Calculated properties

Compound; Space group; System; Functional; Remark; Top optical phonon [cm⁻¹]; observed
kesterite Cu2CdGeSe4; I-4; -; SevenNet-l3i5 (machine-learned potential); without LO-TO splitting; 231; Cu2CdGeSe4 (Pmn21): highest zone-centre phonon = 277 cm⁻¹ (powder, 295 K, micro-Raman)
alpha-krypton difluoride; -; at a pressure of 6 GPa; HSE06+D3; without LO-TO splitting; 545; -
Li₂NaZnF₆; Fm3̄m; -; r2SCAN; without LO-TO splitting; 543; -
CsInRuH₆; P312; -; r2SCAN; without LO-TO splitting; 1939; -
Mg₃Te₂S; Cc; at a pressure of 1 GPa; PBEsol; without LO-TO splitting; 332; -
Lu₂O₂Te; P3̄m1; under biaxial strain of +1% in the (101̄0) plane; HSE06; without LO-TO splitting; 472; -
CsBa₂O₆At; R3̄; at the lattice parameters of RbBa₂O₆At; HSE06; without LO-TO splitting; 691; -
rock-salt indium(III) nitride; Fm3̄m; uniaxial strain ε = +1.5% along [110]; SevenNet-l3i5 (machine-learned potential); without LO-TO splitting; 288; InN (F-43m): highest zone-centre phonon = 457 cm⁻¹ (film, Raman scattering)
RuNiCu; P4mm; -; SevenNet-0 (machine-learned potential); without LO-TO splitting; 273; -
BaFe2Si2N; I4/mmm; -; HSE06; "doubtful; without LO-TO splitting"; 970; -
HfVSi₂O₇; C2; -; r2SCAN; without LO-TO splitting; 1191; -
Rb2TlI3; Immm; -0.75% biaxial strain in the (001) plane; PET-OMat-S (machine-learned potential); without LO-TO splitting; 81; -
RhPtAl₂; Cmmm; -; N12; without LO-TO splitting; 324; -
hexagonal Fe₃Sn; -; under biaxial strain of +2.4% in the (0001) plane; HSE12s; "doubtful: the cells may be in different spin or electronic states, so their differences needn't come from the stated change; without LO-TO splitting"; 249; -
TlCdRhCl₆; P312; under biaxial strain of +0.5% in the (101̄0) plane; PBEsol; without LO-TO splitting; 321; -
magnesium silicide (Mg₂Si); Fm3̄m; under biaxial strain of +1% in the (111) plane; PBEsol+D3(BJ); without LO-TO splitting; 304; unstrained Mg2Si (Fm-3m): highest zone-centre phonon = 266.9 cm⁻¹ (300 K, infrared-active TO mode)
Ti₆GeSi; P6̄m2; -; PBEsol; without LO-TO splitting; 303; -
In₂BAlSb₄; Pm; -; PET-MAD-S 1.6 (machine-learned potential); without LO-TO splitting; 480; -
HfZrTiS6; P3m1; -; r2SCAN+D3(BJ); without LO-TO splitting; 369; -
RhIn₂; P4/mmm; at the lattice parameters of CoIn₂; HSE06; without LO-TO splitting; 264; -
Hg₄ZnSe₂Te₃; R3m; (112̄0) in-plane biaxial strain of -3%, no out-of-plane cell relaxation; r2SCAN; without LO-TO splitting; 192; -
BaHOI; P6₃mc; at a pressure of 1.5 GPa; r2SCAN+D4; without LO-TO splitting; 3724; -
KAgF6; R-3m; at 4.5 GPa; LDA; without LO-TO splitting; 657; -
Ag₂Au₃Zn; P4/mmm; -; HSE06; without LO-TO splitting; 167; -